Computed values

As2Se3 (R-3m), biaxially strained by +2.4% in the (0001) plane by HSE06+D3 => εzz (z normal to the (0001) plane) -2.314 %
SrRhGe3 (I4mm), at 5 GPa by HSE06 => lowest zone-center optical phonon frequency (negative if imaginary) 108.8 cm-1
Pb2GaNbO6 (P4/mmm) by MACE-MPA-0 (machine-learned potential) => lowest zone-center optical phonon frequency (negative if imaginary) -131.1 cm-1
La3SbBiAs (C2/c), at a pressure of 1.5 GPa by PBEsol => electronic DOS in a window of about ±0.4 eV centered on the Fermi energy 0.224 states/eV per atom
Mo2PtRh (I4/mmm) by r²SCAN => electrical resistivity at 300 K 15.7 uOhm cm
MgRh2CuB (P4/mmm), at the lattice parameters of MgRh2PtB by AM05 => electronic DOS in a window of about ±0.2 eV centered on the Fermi energy 0.199 states/eV per atom
Al3BP4 (P6_3mc) by r²SCAN => highest Γ-point phonon frequency of the simulation cell 642.2 cm-1, energy of mixing ΔE_mix (reference states: BP and AlP, both in space group P63mc) 139.0 meV atom⁻¹
MoPt2 (I4/mmm), at the lattice parameters of TaPt2 by r²SCAN => average electron speed at the Fermi level 2.266 10⁵ m/s, isotropically averaged Drude plasma energy 2.571 eV, ħω_p,ab 2.744 eV, Drude ħω_p (c-axis component) 2.183 eV, direction-averaged ρλ 27.64 10⁻¹⁶ Ω m², ρ0λ within the basal plane 25.69 10⁻¹⁶ Ω m²
Y4ZrTa3As4 (C2/m) by PBEsol => heat of formation -0.93 eV per atom
ZnAl2S4 (P-42m), on the lattice of ZnAl2Se4 by DD-RSH-CAM => theoretical direct gap Eg,dir 3.861 eV
Al4CSO3 (Cmc21) by HSE06 => average volume per atom 13.5 Å³/atom
spinel Sc2MgSe4 (Fd-3m) by DSH => theoretical band-gap energy 2.56 eV [lab value: band gap 2.3 eV (powder, optical absorption)]
CdI2-type HfSe2, biaxially strained by +1.5% in the (0001) plane by LDA => average volume per atom 23.7 Å³/atom
CrN (I4/mmm) by r²SCAN => net spin moment 0.00 μB per atom
Ba2SrS3 (P-3m1) by PBEsol => C13 35.02 GPa, C33 76.79 GPa, C44 37.28 GPa, Poisson's ratio from the Hill-averaged bulk and shear moduli 0.257, polycrystalline longitudinal sound velocity 4.502 km s⁻¹, vt (polycrystal) 2.576 km s⁻¹
ScAsSe3 (P2_1/m) by r²SCAN (remark: without LO-TO splitting) => highest phonon wavenumber at q = 0 (without LO–TO splitting) 282 cm-1
SbSBr (C2/m), at a pressure of 8 GPa by vdW-DF2 (remark: without LO-TO splitting) => highest phonon wavenumber at q = 0 (without LO–TO splitting) 314 cm-1
K (Im-3m), -1% biaxial strain in the (001) plane by PBEsol => electronic DOS in a window of about ±0.2 eV centered on the Fermi energy 0.739 states/eV per atom, average electron speed at the Fermi level 8.283 10⁵ m/s, isotropically averaged Drude plasma energy 4.232 eV, ħω_p,ab 4.235 eV, Drude ħω_p (c-axis component) 4.226 eV, direction-averaged ρλ 21.75 10⁻¹⁶ Ω m² [lab value: unstrained K (Im-3m): plasma energy 3.9 eV; unstrained K (bcc, Im-3m): plasma energy 3.72 eV (optical)]
ordered Si0.5Sn0.25Ge0.25 (Cc), under uniaxial strain of +2% in the [001] direction, other dimensions fixed by HSE06 => average nearest-neighbor distance 2.446 Å, shortest Ge–neighbor distance in the first coordination shell 2.422 Å, largest Ge–ligand distance in the first coordination shell 2.662 Å
KNaI2Cl4 (P-1) by r²SCAN => average volume per atom 34.0 Å³/atom
HfRh2Zn (Fm-3m) by LDA => electronic DOS in a window of about ±0.2 eV centered on the Fermi energy 0.220 states/eV per atom, average electron speed at the Fermi level 4.623 10⁵ m/s
CsAgSe (P63/mmc) by LDA (remark: doubtful: it includes the strain energy of another functional's geometry) => heat of formation -0.66 eV per atom
VNO (P21/c) by PBEsol (remark: doubtful) => relative permittivity εr (electronic contribution, averaged over directions) 19.72, directionally averaged long-wavelength refractive index 4.441
Ti2PdAg (P4/mmm) by RPA@r2SCAN => heat of formation -0.20 eV per atom